According to DFT (PBE), PbZnS2 (R-3m) has a GH of 15.24 GPa, an isotropic Young's modulus in the Voigt–Reuss–Hill (VRH) scheme of 42.48 GPa, a second-order elastic constant C11 of 85.32 GPa, a second-order elastic constant C12 of 61.36 GPa and a second-order elastic constant C13 of 49.02 GPa. According to MACE-MPA-0 (machine-learned potential), trigonal Zr2TiN3 (P-3m1, No. 164) has a GH of 130.4 GPa, an isotropic Young's modulus in the Voigt–Reuss–Hill (VRH) scheme of 334.6 GPa, a second-order elastic constant C11 of 423.8 GPa, a second-order elastic constant C12 of 159.5 GPa, a second-order elastic constant C13 of 182.3 GPa and a second-order elastic constant C33 of 413.3 GPa. According to rigid-ion Morse (force field), α-quartz silica (P3_221, No. 154) has a GH of 40.72 GPa, an isotropic Young's modulus in the Voigt–Reuss–Hill (VRH) scheme of 90.04 GPa, a second-order elastic constant C11 of 86.56 GPa, a second-order elastic constant C12 of 8.82 GPa, a second-order elastic constant C13 of 11.80 GPa and a second-order elastic constant C33 of 106.4 GPa. In experiments on SiO2 (P3221), the shear modulus is 44.3 GPa (295 K, Voigt-Reuss-Hill average of measured elastic constants), the Young's modulus is 95.6 GPa (single crystal, Hill average of measured single-crystal constants), the C11 is 86.8 GPa (quartz, trigonal, single crystal, 298 K), the C12 is 6.99 GPa (quartz, single crystal, constant electric field), the C13 is 11.91 GPa (alpha quartz, single crystal) and the C33 is 107.1 GPa (α-quartz, single crystal, 298 K). At the SevenNet-l3i5 (machine-learned potential) level, In5AlAs4N2 (Pmm2) shows a GH of 21.05 GPa, an isotropic Young's modulus in the Voigt–Reuss–Hill (VRH) scheme of 56.37 GPa, a Hill-averaged Poisson ratio of 0.339, an empirically estimated Vickers hardness of 3.179 GPa, a polycrystalline longitudinal sound velocity of 3.879 km s⁻¹ and an isotropic aggregate VS of 1.915 km s⁻¹. At the PET-OMat-S (machine-learned potential) level, monoclinic K2Hg3Ge2Te8 (C2, No. 5) shows a GH of 4.71 GPa and an isotropic Young's modulus in the Voigt–Reuss–Hill (VRH) scheme of 12.46 GPa. According to EAM (force field), monoclinic PtCu5 (C2/m, No. 12) has a GH of 53.33 GPa and an isotropic Young's modulus in the Voigt–Reuss–Hill (VRH) scheme of 142.1 GPa. According to PET-OMat-S (machine-learned potential), hexagonal Ta2VC3 (P-6, No. 174) has a GH of 89.02 GPa, an isotropic Young's modulus in the Voigt–Reuss–Hill (VRH) scheme of 238.4 GPa, a second-order elastic constant C11 of 317.9 GPa, a second-order elastic constant C12 of 223.2 GPa, a second-order elastic constant C13 of 151.2 GPa and a second-order elastic constant C33 of 563.7 GPa. At the Stillinger-Weber (force field) level, Hg2Zn2SSe3 (Pm) shows a GH of 25.68 GPa, an isotropic Young's modulus in the Voigt–Reuss–Hill (VRH) scheme of 68.14 GPa, a Hill-averaged Poisson ratio of 0.327, a polycrystalline longitudinal sound velocity of 3.844 km s⁻¹, an isotropic aggregate VS of 1.950 km s⁻¹ and an elastic-constant Debye temperature TD of 223.7 K. According to Stillinger-Weber (force field), tetragonal Hg7S5Se2 (I-4m2, No. 119) has a GH of 22.44 GPa, an isotropic Young's modulus in the Voigt–Reuss–Hill (VRH) scheme of 60.17 GPa, a second-order elastic constant C11 of 95.97 GPa, a second-order elastic constant C12 of 41.54 GPa, a second-order elastic constant C13 of 51.81 GPa and a second-order elastic constant C33 of 85.24 GPa. According to PET-OMAD-S (machine-learned potential), B1 niobium carbide has a GH of 133.9 GPa, an isotropic Young's modulus in the Voigt–Reuss–Hill (VRH) scheme of 343.7 GPa, a second-order elastic constant C11 of 535.1 GPa, a second-order elastic constant C12 of 129.5 GPa, a second-order elastic constant C44 of 100.8 GPa and a Hill-averaged Poisson ratio of 0.284. When NbC (Fm-3m) is measured, the shear modulus is 182 GPa, the Young's modulus is 580 GPa, the C11 is 620 GPa (rock salt, single crystal), the C12 is 200 GPa (rock salt, single crystal), the C44 is 150 GPa (rock salt, single crystal) and the Poisson's ratio is 0.21 (fcc). According to MACE-MPA-0 (machine-learned potential), WFeCo2P2 (Pmc21) has a GH of 98.78 GPa and an isotropic Young's modulus in the Voigt–Reuss–Hill (VRH) scheme of 256.9 GPa. At the PET-MAD-S 1.6 (machine-learned potential) level, rhombohedral In6GaTe6Se (R3m, No. 160) shows a GH of 17.09 GPa, an isotropic Young's modulus in the Voigt–Reuss–Hill (VRH) scheme of 44.58 GPa, a second-order elastic constant C11 of 61.88 GPa, a second-order elastic constant C12 of 26.98 GPa, a second-order elastic constant C13 of 27.26 GPa and a second-order elastic constant C33 of 55.14 GPa.